Calculated properties

Crystal, Space group, Functional, Volume [Å³/atom], experimental value
orthorhombic As1 Ga1 In1 N1, "Pmm2, #25", PBE, 19.7, -
diamond-cubic Ge, "Fd-3m, #227", PBE, 24.0, "volume = 22.64 Å³/atom (298 K, diffraction)"
orthorhombic Ge1 Pb1 Pd2, "Pmn21, #31", PET-OMat-S (machine-learned potential), 19.3, -
orthorhombic Cd2 Pt1 Zn1, "Pmm2, #25", r2SCAN, 17.3, -